{"compound": "Ga2PAs", "space_group": "P21/m", "method": "r²SCAN+D4", "average electron effective mass [m_0]": 0.22}
{"compound": "PtCu2Ni4", "space_group": "P-1", "method": "r2SCAN", "enthalpy of formation [eV per atom]": -0.01}
{"compound": "ScIBr", "space_group": "P21/m", "method": "r2SCAN", "density of states N(E) averaged over approximately E_F ± 0.2 eV [states/eV per atom]": 0.665}
{"compound": "Ni2AgIn2(0001)", "space_group": "P-3m1", "system": "d_slab = 10.4 Å", "method": "r2SCAN", "density of states N(E) averaged over approximately E_F ± 0.2 eV [states/eV per atom]": 0.575}
{"compound": "CsUO3Cl", "space_group": "P21/m", "method": "r2SCAN", "cell volume per atom [Å³/atom]": 23.1, "lab value": "volume 22.59 Å³/atom (296 K, diffraction)"}
{"compound": "BaAg3Sb2", "space_group": "P-1", "system": "neutral interstitial N, 24-atom host supercell", "method": "r2SCAN", "maximum atomic displacement in the host lattice [Å]": 0.738}
{"compound": "Ta2W4CN5", "space_group": "P3m1", "system": "neutral vacant C site, 48-atom simulation cell, with respect to the elemental phases", "method": "r2SCAN", "formation energy E_f [eV]": 1.61}
{"compound": "ZrSe3", "system": "sheet", "method": "WC", "density of states N(E) averaged over approximately E_F ± 0.4 eV [states/eV per atom]": 0.074}
{"compound": "Zr2AgAl2", "space_group": "P4/mbm", "system": "neutral Ag on the Zr site, 40-atom simulation cell, with respect to the elemental phases", "method": "HSE06", "remark": "doubtful: it includes the strain energy of another functional's geometry", "formation energy E_f [eV]": 1.84}
{"compound": "In5Ga3As8", "space_group": "P3m1", "method": "r2SCAN", "cell length a [Å]": 8.386, "c [Å]": 6.906}
{"compound": "Ti5NbC2", "space_group": "Pm", "method": "MS0", "calculated band-gap energy [eV]": 0.00}
{"compound": "Sr4Sb2N(100)", "space_group": "I4/mmm", "system": "d_slab = 12.6 Å", "method": "HISS", "work function φ [eV]": 3.71}
{"compound": "YZrGe", "space_group": "I4/mmm", "method": "PBEsol", "cell volume per atom [Å³/atom]": 22.1}
{"compound": "K3WO3F3", "space_group": "R3", "system": "neutral K vacancy (site 2 of 3), 30-atom cell", "method": "DD-r²SCANH", "calculated largest gap near E_F [eV]": 4.862, "calculated energy gap between occupied and unoccupied states [eV]": 0.081, "total magnetization of the cell [μB]": 1, "largest local spin magnetic moment μ_spin [μB]": 0.318, "lab value": "undoped K3WO3F3 (phase not stated): band gap 4.3 eV (single crystal, inter-band transition energy)"}
{"compound": "Ba3Sr3AgZn2", "space_group": "P31m", "method": "r2SCAN", "density of states N(E) averaged over approximately E_F ± 0.4 eV [states/eV per atom]": 1.195}
{"compound": "MnFe3Ni6", "space_group": "P21/m", "method": "r2SCAN", "density of states N(E) averaged over approximately E_F ± 0.4 eV [states/eV per atom]": 0.611, "spin polarization ratio near the Fermi energy [%]": -47.60, "largest local spin magnetic moment μ_spin [μB]": 3.624}
{"compound": "LaPtAs", "space_group": "P-6m2", "system": "Hf substituting for La, 1 in 12", "method": "PBEsol", "substitution energy [eV]": 1.69}
{"compound": "MgCd4Se5", "space_group": "I-4", "method": "HISS", "calculated largest gap near E_F [eV]": 2.318, "calculated energy gap between occupied and unoccupied states [eV]": 2.318}
{"compound": "Ti3CN2", "space_group": "P4/nmm", "system": "(100) surface, 6.0 Å film", "method": "r2SCAN", "density of states N(E) averaged over approximately E_F ± 0.2 eV [states/eV per atom]": 0.466}
{"compound": "Cu3AlS4", "space_group": "I-42m", "system": "substitutional P on the S site, 1/16 substitution", "method": "r2SCAN", "cell length a [Å]": 5.216, "c [Å]": 10.54, "doped-site bond distance d_avg, averaged over the 4 nearest neighbours [Å]": 2.272, "per-atom volume change ΔV/V_0 [%]": 0.076}
{"compound": "GeSi5(010)", "space_group": "P2/c", "system": "10.9 Å thick hydrogen-passivated film", "method": "PBEsol", "remark": "doubtful: the cell's symmetry or starting geometry may have kept it from a lower structure", "EA [eV]": 3.83}
{"compound": "ScMo2Fe9", "space_group": "R-3m", "method": "r2SCAN", "density of states N(E) averaged over approximately E_F ± 0.4 eV [states/eV per atom]": 0.782, "spin polarization ratio near the Fermi energy [%]": 0.72, "largest local spin magnetic moment μ_spin [μB]": 2.449}
{"compound": "monoclinic AlNbO4", "space_group": "C2/m", "system": "(001) surface, 12.3 Å film", "method": "HSE06@PBE", "calculated band-gap energy [eV]": 5.32}
{"compound": "KSmF4(001)", "space_group": "Pnma", "system": "d_slab = 7.7 Å", "method": "r²SCAN+SOC", "valence band maximum below the vacuum level [eV]": 5.18}